Computed values

DFT-PBE predicts that the (11-20) surface of InGaAsP in P3m1 (6.2 Å film) has an ionization energy of 5.39 eV.

DFT-PBEsol predicts that FeNiTe₂ in P-3m1 has a lowest optical-branch frequency at the BZ center (negative for an imaginary mode) of 92.56 1/cm.

HSE06@PBE gives double perovskite Cs₂AgInF₆ a computed min. direct gap of 4.026 eV.

hybrid DFT (HSE06) gives the (110) Pb₂OFCl surface in Cmme (10.6-Å-thick slab) an ionization energy of 6.35 eV.

PBE+D3(BJ) predicts that Ba₂HF₃ in R3m (remark: doubtful) has a direction-averaged hole mass m_h (harmonic mean) of 5.438 m_e.

DFT-PBE gives Cd substituting for Ge in Ni2Ge in P63/mmc (16.7% Cd) a mean density of states in a window of roughly ±0.4 eV centred on E_F of 0.612 states/eV per atom.

DFT-PBEsol gives the (11-20) Cu₆Zn surface in R-3m (6.4-Å-thick slab) a work function φ of 4.50 eV.

DFT-PBE gives a (111) film of Ta (~10 Å thick) an a-axis lattice constant of 4.694 Å, an average nearest-neighbor distance ⟨d_NN⟩ of 2.748 Å and a thickness between the outermost atoms of 8.969 Å.

DFT-PBE predicts that the (010) PdNiGeSi surface in Pmc2₁ (12.1-Å-thick slab) has a mean density of states in a window of roughly ±0.2 eV centred on E_F of 0.456 states/eV per atom.

DFT-PBEsol predicts that a neutral ruthenium-on-aluminum antisite in CsCl-type RuAl (supercell size: 32 atoms) has a mean density of states in a window of roughly ±0.4 eV centred on E_F of 0.806 states/eV per atom.

r2SCAN+rVV10 predicts that a sheet of α-PbO in P4/nmm (3-layer-thick film) has a computed min. direct gap of 2.413 eV. Measurements on bulk PbO (P4/nmm) find a smallest direct gap of 2.84 eV (300 K, optical absorption).

HSE06@PBE gives the (11-20) Ga₃P₂As surface in P3m1 (3.9-Å-thick slab) an ionization energy of 5.87 eV.

DFT-PBEsol gives CdMg₃Zn₂O₆ in P1 an average bond length from Mg to its 4 closest atoms of 1.971 Å.

DFT-PBEsol predicts that Si substituting for As in Ag3AsS3 in R3c (1 in 4) has a substitutional energy of 0.03 eV.

DFT-PBE predicts that a bismuth atom occupying a silicon lattice site (site 2 of 2) in SrNbRu₂Si₂ in P4mm (12.5% Bi-doped) has a mean density of states in a window of roughly ±0.4 eV centred on E_F of 0.644 states/eV per atom.

HSE06@PBE predicts that ordered Ge₀.₅Si₀.₅O₂ in C222₁ has a computed band gap of 6.32 eV.

PET-MAD-S 1.6 (machine-learned potential) predicts that HfTiV₄H₈ in I-4 has a transverse acoustic velocity v_T in polycrystalline form of 2.693 km/s and an elastic Debye temperature θ_D of 457.4 K.

DFT-PBE predicts that the (11-20) MoRu surface in P-6m2 (5.5-Å-thick slab) has a mean density of states in a window of roughly ±0.2 eV centred on E_F of 1.202 states/eV per atom.

DFT-PBE predicts that the (010) PdAuSn₈ surface in C222 (17.6-Å-thick slab) has an average nearest-neighbor distance ⟨d_NN⟩ of 2.826 Å, a slab thickness between the outermost nuclei of 14.51 Å and a minimum interatomic distance of 2.786 Å.

DFT (r2SCAN) gives a selenium atom occupying an antimony lattice site (site 1 of 2) in Ga₃As₂Sb in P3m1 (1 out of 6) an a-axis lattice constant of 4.120 Å, a cell length c of 20.16 Å, an average bond length at the dopant site (4 nearest neighbors) of 2.569 Å and a change in average atomic volume of -0.271 %.

DFT-PBEsol predicts that a neutral nitrogen vacancy defect (next to 1 Na, 2 Sc and 4 Zn) in NaScZn₄N₄ in P2/m (supercell size: 30 atoms) has an average displacement of first-nearest-neighbor atoms away from the defect site of -0.015 Å and a maximum host-atom displacement of 0.258 Å.

PW91 predicts that TeSe₅ in P1 has a computed band gap of 0.17 eV.

DFT-PBEsol gives HfMoN₂ in P-6m2 an elastic Debye temperature θ_D of 506.5 K.

DFT-PBE gives the (0001) D019 NbCo₃ surface (8.3-Å-thick slab) a mean density of states in a window of roughly ±0.2 eV centred on E_F of 1.810 states/eV per atom.